Computed values

Q: What does r2SCAN give for the (11-20) surface plane of TlBi2 (P6/mmm, #191) (8.6 Å thick) (remark: doubtful)?
A: The density of electronic states g(E) within roughly 0.2 eV on either side of the Fermi level is 0.465 states/eV per atom.

Task: estimate the r2SCAN result for the (001) surface of GaNbO4 (C2/m) (6.3 Å film) (remark: doubtful: it includes the strain energy of another functional's geometry).
Answer: E_surf 0.69 J/m^2

Q: What does PBE+D3(BJ) give for a neutral Pt vacancy (site 1 of 3) in Zr2Pt3S3Se7 (P3m1) (45-atom cell)?
A: The density of electronic states g(E) within roughly 0.4 eV on either side of the Fermi level is 0.349 states/eV per atom.

Task: estimate the PET-OMat-S (machine-learned potential) result for the point defect Cd(Mn)⁰ in CdMnSe2 (C2/m, #12) (32-atom cell, chemical potentials of the pure elements).
Answer: defect formation enthalpy ΔHf 0.01 eV

Task: estimate the B3LYP result for the point defect La(Ca) in cotunnite-type calcium hydride (Pnma, #62) (1 out of 8).
Answer: computed largest spacing between adjacent energy levels near the Fermi level 3.126 eV, computed E_LUMO − E_HOMO 0.286 eV, net magnetic moment of the simulation cell (spin only) 1 Bohr magnetons and largest local magnetic moment (spin contribution) 0.117 Bohr magnetons

Q: What does PBEsol give for the point defect V(O)⁰ (next to 1 Si and 2 Ti) in titanium orthosilicate (Cmmm, #65) (24-atom cell, chemical potentials of the pure elements)?
A: The defect formation enthalpy ΔHf is 4.91 eV.

Task: estimate the PBEsol result for the (10-10) surface of NbW2 (P-3m1) (7.8 Å film).
Answer: nearest-neighbor distance averaged over all atoms 2.589 Å, distance between the top and bottom atomic planes of the slab 6.107 Å and shortest interatomic distance 2.546 Å

Task: estimate the LAK result for TaMoN2 (Pmm2, #25) (remark: doubtful: it includes the strain energy of another functional's geometry).
Answer: ΔEf -0.79 eV per atom

Task: estimate the PBEsol+D3(BJ) result for the point defect Sn(Ga) (site 2 of 3) in ordered In0.5Ga0.5N (Cm, #8) (1 out of 9).
Answer: computed largest spacing between adjacent energy levels near the Fermi level 0.282 eV and computed E_LUMO − E_HOMO 0.000 eV
In experiments on In0.5Ga0.5N (alloy, wurtzite, P63mc), the band gap is 1.75 eV (film, 295 K, optical absorption).

Task: estimate the PBEsol result for a (0001)-oriented film of indium (thickness ≈ 8 Å, Al substituted for the outermost In).
Answer: nearest-neighbor distance averaged over all atoms 3.044 Å, thickness between the outermost atoms 4.746 Å and substituent–host nearest-neighbor distance in the film 3.044 Å

Task: estimate the PBEsol+D3 result for Ga5AlP3N3 (Cm, #8) (remark: doubtful: it includes the strain energy of another functional's geometry).
Answer: mixing energy relative to Ga5AlN6 and Ga5AlP6 in the Cm structure 158.0 meV per atom

Task: estimate the PBEsol result for the (100) surface plane of GaAlO3 (Pmn2_1, #31) (7.7 Å thick).
Answer: nearest-neighbor distance averaged over all atoms 1.733 Å, distance between the top and bottom atomic planes of the slab 7.188 Å and shortest interatomic distance 1.686 Å

Task: estimate the PBEsol result for the (010) surface plane of ordered Ta0.5Nb0.5 (Cmmm, #65) (9.3 Å thick).
Answer: density of electronic states g(E) within roughly 0.2 eV on either side of the Fermi level 1.292 states/eV per atom

Q: What does PBEsol give for the (001) surface plane of C11b Hf2Cu (11.0 Å thick)?
A: The nearest-neighbor distance averaged over all atoms is 2.764 Å, the distance between the top and bottom atomic planes of the slab is 8.713 Å and the shortest interatomic distance is 2.746 Å.

Q: What does PBEsol give for a neutral Co vacancy (site 2 of 2) in LiCo3O6 (C2/m) (30-atom cell)?
A: The average outward relaxation of the first-neighbor shell around the defect is 0.147 Å and the maximum change in position of a host atom is 1.672 Å.

Q: What does PBEsol give for the (110) surface plane of NbW2CrP2 (P4mm, #99) (9.0 Å thick) (remark: doubtful)?
A: The work function φ is 4.69 eV.